First-principles data

## Ti$_{4}$InPb (space group Amm2), 1 + 1 superlattice
LDA results
remark: doubtful: it includes the strain energy of another functional's geometry
formation enthalpy: -0.13 eV atom⁻¹

## HfRhPdAg (space group Pmmm)
PET-OMAD-S (machine-learned potential) results
volume: 15.7 Å³ per atom

## SrSiO3 (space group Pm-3m)
r²SCAN results
median photon energy hν for optical transitions: 12.63 eV

## PbZnSeTe, sheet, two layers, turned 180°, Se over a hollow
rVV10 results
remark: doubtful
EA: 4.60 eV

## Sc2SiSe (space group Cmcm)
r²SCAN results
formation enthalpy: -1.38 eV atom⁻¹

## La$_{2}$CuAuIn$_{2}$Ga$_{4}$ (space group Pmm2), 2 + 2 superlattice
r²SCAN results
crystal density: 8.119 g cm⁻³
mean nearest-neighbour distance: 2.673 Å
lattice parameter a: 4.356 Å
cell length b: 4.435 Å
unit-cell parameter c: 22.17 Å
average distance from Cu to its 5 nearest neighbors: 2.517 Å

## ordered Ni$_{2}$Ge$_{0.5}$Si$_{0.5}$ (space group P4/mmm)
MS2 results
remark: doubtful: it includes the strain energy of another functional's geometry
formation enthalpy: -0.20 eV atom⁻¹

## Y$_{3}$Ru$_{2}$Zn (space group P4/mmm)
MS1 results
remark: doubtful: it includes the strain energy of another functional's geometry
formation enthalpy: -0.35 eV atom⁻¹

## AlSb (space group P4$_{2}$/mnm)
r²SCAN results
photon energy at which the absorption coefficient reaches 10 μm⁻¹: 2.450 eV
reflectivity R(λ = 589 nm): 34.81 %
589 nm refractive index: 3.874
k at 589 nm: 0.122
193 nm refractive index: 0.772
k at 193 nm: 2.388
lab value: AlSb (F-43m): refractive index = 3.4 (approximate)

## LiTaO2 (space group P63/mmc)
WC results
calculated band gap: 1.89 eV

## ZrSnO$_{4}$ (space group P$\bar{4}$m2), 1 + 1 superlattice
r²SCAN results
volume: 11.5 Å³ per atom

## FeCo$_{4}$Pt (space group Amm2)
GAM results
net magnetization: 1.73 Bohr magnetons per atom

## GdCuSi (space group P6$_{3}$/mmc)
MACE-MPA-0 (machine-learned potential) results
volume: 19.2 Å³ per atom

## monoclinic BaBiO$_{3}$ (space group C2/m)
HSE06 results
calculated band gap: 0.90 eV

## TlRbLi$_{2}$TeSe (space group Pm), 2 + 2 superlattice
HSE06 results
calculated band gap: 2.09 eV

## MgPd$_{3}$Cu$_{2}$ (space group P$\bar{3}$m1)
SevenNet-l3i5 (machine-learned potential) results
volume: 14.4 Å³ per atom

## AlB2-type HfB$_{2}$
LDA results
volume: 9.5 Å³ per atom
lab value: volume = 9.90 Å³/atom (diffraction)

## MgZnC (space group P3m1), 3 + 3 superlattice
PBEsol results
m$_{e}$*: 0.05 m₀

## YScN2 (space group P4/nmm), 2 + 2 superlattice
HSE06 results
calculated band gap: 1.02 eV

## LaSF (space group P4/nmm)
r²SCAN results
volume: 19.0 Å³ per atom
lab value: volume = 19.09 Å³/atom (diffraction)

## zinc-blende HgSe (space group F$\bar{4}$3m)
Stillinger-Weber (force field) results
K$_{0}$: 52 GPa
lab value: bulk modulus = 50 GPa

## LuBiO$_{4}$ (space group C2/c)
HSE06 results
volume: 12.7 Å³ per atom

## CeSeBr (space group P4/nmm)
WC results
calculated band gap: 0.00 eV

## Ti$_{2}$HfTaC$_{2}$N$_{2}$ (space group Cm), 1 + 1 superlattice
PET-OMAD-S (machine-learned potential) results
volume: 10.4 Å³ per atom